Task: estimate the PET-OMat-S (machine-learned potential) result for Mg$_{4}$CBr$_{4}$ (No. 139) (remark: without LO-TO splitting).
Answer: highest-frequency Γ mode without LO–TO splitting 465 1/cm

Q: What does DFT (r2SCAN) give for CuRb$_{5}$Se$_{3}$ (No. 189) ((11$\bar{2}$0) biaxial strain, ε = +1%) (remark: without LO-TO splitting)?
A: The highest-frequency Γ mode without LO–TO splitting is 176 1/cm.

Task: estimate the MACE-MPA-0+D3(BJ) (machine-learned potential) result for ZnHgS$_{2}$ (No. 186) (uniaxial strain ∥ [11$\bar{2}$0]: +0.8%) (remark: without LO-TO splitting).
Answer: highest-frequency Γ mode without LO–TO splitting 327 1/cm

Task: estimate the DFT (PBEsol) result for SnGe$_{2}$O$_{6}$ (No. 15) ((001) biaxial strain, ε = +1%) (remark: without LO-TO splitting).
Answer: highest-frequency Γ mode without LO–TO splitting 942 1/cm

Task: estimate the DFT (PBEsol) result for NbNaSe$_{2}$ (No. 194) ((0001) biaxial strain, ε = +1.2%) (remark: without LO-TO splitting).
Answer: highest-frequency Γ mode without LO–TO splitting 310 1/cm

Task: estimate the DFT (PBEsol) result for collapsed tetragonal calcium iron arsenide ((110) biaxial strain, ε = -2.4%) (remark: without LO-TO splitting).
Answer: highest-frequency Γ mode without LO–TO splitting 355 1/cm

Task: estimate the optB88-vdW result for gallium monoarsenide (remark: without LO-TO splitting).
Answer: highest-frequency Γ mode without LO–TO splitting 252 1/cm
When GaAs (F-43m) is measured, the highest zone-centre phonon is 269.1 cm⁻¹ (polycrystal, 295 K, micro-Raman).

Q: What does PBE+D3(BJ) give for silver indium disulfide (No. 166) (remark: without LO-TO splitting)?
A: The highest-frequency Γ mode without LO–TO splitting is 263 1/cm.

Task: estimate the PBEsol+SOC result for CsCl-type HgLa (remark: without LO-TO splitting).
Answer: highest-frequency Γ mode without LO–TO splitting 79 1/cm

Task: estimate the PET-OMat-S (machine-learned potential) result for AlLi$_{2}$PTe (No. 123) (remark: without LO-TO splitting).
Answer: highest-frequency Γ mode without LO–TO splitting 440 1/cm

Q: What does DFT (r2SCAN) give for filled skutterudite Ru$_{4}$CeP$_{12}$ (P = 4 GPa) (remark: without LO-TO splitting)?
A: The highest-frequency Γ mode without LO–TO splitting is 436 1/cm.

Task: estimate the DFT-LDA result for Pb2TiRuO6 (P4/mmm) (remark: without LO-TO splitting).
Answer: highest-frequency Γ mode without LO–TO splitting 750 1/cm